First-principles data

NaMnP2O7 [P21] / r2SCAN+U / formation energy: -2.43 eV/atom
TiCl3 [P-1] / r2SCAN+U+rVV10 / electron mass within layers: 14 m_e / electron density of states mass: 11 m_e / effective density of conduction states at 300 K: 8.8e+20 per cm³ / distance to the next conduction band of its spin: 0.01 eV / hole mass: 10 m_e / hole mass within layers: 9.9 m_e
La3Pt4Ga2 [C2/m] / r2SCAN / reflectance (450 nm): 42 % / reflectance (550 nm): 43 % / reflectance (633 nm): 51 % / reflectance (650 nm): 52 %
rock-salt PbTe [Fm-3m] / r2SCAN+rVV10 shifted to the HSE06 gap / refractive index at long wavelengths: 4.70 / electronic permittivity: 22.1 / refractive index at 589 nm: 8.18 / onset of direct absorption at 1 per μm: 1.37 eV / calculated onset above band gap: 0.22 eV / onset of direct absorption at 10 per μm: 1.66 eV [expt.: refractive index 5.5 (infrared), electronic permittivity 32.8]
WMo$_3$Se$_2$S$_6$ [No. 187] / r2SCAN+rVV10 / mean Bader basin volume (W): 12.9 Å³ / mean Bader basin volume (Mo): 12.8 Å³ / mean Bader basin volume (Se): 22.9 Å³ / mean Bader basin volume (S): 21.2 Å³
Ni2PtSi2 [P4/mbm] / r2SCAN / reflectance (450 nm): 46 % / reflectance (550 nm): 49 % / reflectance (633 nm): 48 % / reflectance (650 nm): 48 %
VS$_2$Br$_2$ [No. 12] / r2SCAN+rVV10 / nearest neighbours (S–S): 1.99 Å / nearest neighbours (V–S): 2.40 Å / nearest neighbours (V–Br): 2.61 Å
CaLaCu$_2$Ge$_4$ [No. 38] / r2SCAN / mean Bader charge (Ca): 1.42 e / mean Bader charge (La): 1.50 e / mean Bader charge (Cu): -0.29 e / mean Bader charge (Ge): -0.58 e
magnesium gallium selenide [No. 111] / r2SCAN+rVV10 / electron density of states mass: 0.19 m_e / effective density of conduction states at 300 K: 2e+18 per cm³ / distance to the next conduction band: 0.60 eV / hole mass: 1.0 m_e / hole density of states mass: 5.1 m_e / effective density of valence states at 300 K: 2.9e+20 per cm³
SmRuAsO [No. 129] / r2SCAN / electrons per atom (filled shells, Sm 5d): 1.4 / band centre from the Fermi level (filled shells, Sm 5d): -4.42 eV / electrons per atom (filled shells, Ru 4d): 7.5 / band centre from the Fermi level (filled shells, Ru 4d): -2.38 eV / electrons per atom (filled shells, As 4s): 1.6 / band centre from the Fermi level (filled shells, As 4s): -11.70 eV
Nb$_3$Fe$_4$B$_7$ [No. 63] / r2SCAN / plasma frequency: 2.22 eV / rms Fermi velocity: 2.45 ×10⁵ m/s / resistivity times mean free path: 26.5 ×10⁻¹⁶ Ω m² / lowest plasma frequency: 1.91 eV / highest plasma frequency: 2.47 eV / resistivity times mean free path along best axis: 21.9 ×10⁻¹⁶ Ω m²
Tb$_3$FeGaS$_7$ [No. 173] / r2SCAN / net moment without 4f moments: 0.00 μB per formula unit
BaLaAgCl6 [P-31c] / HSE06 / calculated band gap: 5.29 eV
IrSb$_2$ [No. 14] / r2SCAN / nearest neighbours (Ir–Sb): 2.61 Å
Ag$_2$GaGeSe$_4$ [No. 82] / r2SCAN+rVV10 / wavelength (dip in reflectance): 720 nm / reflectance (dip in reflectance): 21 %
Eu3Pd4As4 [Pmmm] / r2SCAN / largest spin moment within a sphere: 6.76 μB